First-principles data

When orthorhombic MoWS₃Te (space group Imm2) (-0.75% biaxial strain parallel to (010)) is calculated with PBE+D3(BJ), the unit-cell parameter a is 3.211 Å, the b lattice parameter is 25.74 Å, the c lattice constant is 5.516 Å, the density is 7.336 g/cm^3, the average nearest-neighbor distance ⟨d_NN⟩ is 2.450 Å and the smallest first-neighbour distance of molybdenum is 2.401 Å.
We ran PBE+D3 on trigonal ordered InSe₀.₇₅S₀.₂₅ (space group P3m1) (0% unlike-species pairs, P3m1 ordering) and found that its directional harmonic mean hole mass ⟨1/m_h*⟩⁻¹ is 0.139 m₀.
When a sheet of Sb2SeTe2 (+4.8% biaxial strain in its plane) is calculated with PW91 (remark: without LO-TO splitting), the highest phonon wavenumber at q = 0 (without LO–TO splitting) is 162 cm-1.
We ran PET-OMat-S (machine-learned potential) on rock-salt HfN (space group Fm-3m) (-0.5% biaxial strain in the (001) plane) (remark: without LO-TO splitting) and found that its highest phonon wavenumber at q = 0 (without LO–TO splitting) is 487 cm-1.
When B1-MoN (space group Fm-3m) is calculated with r2SCAN meta-GGA, the formation energy is -0.1 eV atom⁻¹. When MoN (phase not stated) is measured, the formation enthalpy is -17 kcal/mol.
When cubic Cr₂CuO₄ (space group Fd3̄m) (+0.75% biaxial strain parallel to (111)) is calculated with GGA-PBE, the V/N is 11 Å^3/atom. In experiments on unstrained Cr2CuO4 (I41/amd), the volume is 10.10 Å³/atom (293 K, diffraction).
We ran GLLB-SC on SnGeSi2O8 (space group P1) (-0.75% uniaxial strain along [001]) and found that its electron band mass is 0.82 m₀.
When a free-standing 2D crystal of Y₂C₂IBr is calculated with MACE-MPA-0 (machine-learned potential), the formation energy is -1.1 eV atom⁻¹.
When tetragonal V₂La₂GdC₆ (space group I4/mmm) is calculated with PBE+U, the magnetic moment per atom is 0.6 μB per atom.
When tetragonal GeBiSbSe₄ (space group I4̄m2) (at a pressure of 8 GPa) is calculated with GGA-PBEsol, the V/N is 23 Å^3/atom.
When MgPbS2 (space group P-4m2) (on the lattice of MgHgS2) is calculated with DFT-LDA, the calculated energy band gap is 0.0 eV.
When triclinic HFeS₂ (space group P1̄) (at a pressure of 6 GPa) is calculated with DFT-LDA, the V/N is 12 Å^3/atom.
We ran r2SCAN meta-GGA on MgO (space group Fm-3m) (+3% biaxial strain in the (111) plane, other dimensions held) and found that its ε_s is 12. In experiments on unstrained MgO (Fm-3m), the static permittivity is 9.8 (at 10 GHz).
When orthorhombic PbCl₂ is calculated with GGA-PBE, the V/N is 28 Å^3/atom. Measurements on PbCl2 (Pnma) find a volume of 25.91 Å³/atom (diffraction).
When orthorhombic NiIrGeSi (space group Pmn2₁) (using the IrPtGeSi cell parameters) is calculated with DFT-LDA, the average DOS within approximately ±0.2 eV of the Fermi level is 0.231 states/eV per atom.
When cubic TiC is calculated with r2SCAN meta-GGA (remark: without LO-TO splitting), the highest phonon wavenumber at q = 0 (without LO–TO splitting) is 508 cm-1.
We ran PET-MAD-S 1.6+D3(BJ) (machine-learned potential) on rhombohedral InSe (+2% [112̄0] uniaxial strain) and found that its V/N is 30 Å^3/atom.
When PbSiGe2 (space group R3m) is calculated with LDA+SOC, the calculated energy band gap is 0.0 eV.
When monoclinic Pt₂Ru₂GeSi₃ (space group Pm) is calculated with SevenNet-0 (machine-learned potential), the lowest optical phonon frequency at Γ (imaginary shown as negative) is 56.78 cm-1.
When monoclinic ordered CdSe₀.₂₅Te₀.₇₅ (space group Cm) is calculated with GGA-PBEsol, the density is 5.772 g/cm^3, the average nearest-neighbor distance ⟨d_NN⟩ is 2.730 Å, the unit-cell parameter a is 16.75 Å, the b lattice parameter is 4.527 Å, the c lattice constant is 7.820 Å and the angle β between the conventional lattice vectors a and c is 117.8 °.
We ran revPBE on tetragonal NbHf₃O₈ (space group P4/mmm) (remark: doubtful) and found that its average DOS within approximately ±0.4 eV of the Fermi level is 0.305 states/eV per atom.
We ran GGA-PBEsol on monoclinic Ga₄TeSe₂S (space group Cm) (-2.4% biaxial strain parallel to (001)) (remark: doubtful: the gap is so narrow that the bands may be inverted) and found that its directional harmonic mean hole mass ⟨1/m_h*⟩⁻¹ is 0.268 m₀.
We ran r2SCAN0 on triclinic Li₃InAs₂Mo₂O₁₄ (space group P1̄) and found that its calculated direct gap E_g,dir is 5.466 eV.
When In2NP (space group P-3m1) is calculated with rev-vdW-DF2, the average DOS within approximately ±0.2 eV of the Fermi level is 0.401 states/eV per atom and the Fermi velocity averaged over the Fermi surface is 6.734 10⁵ m/s.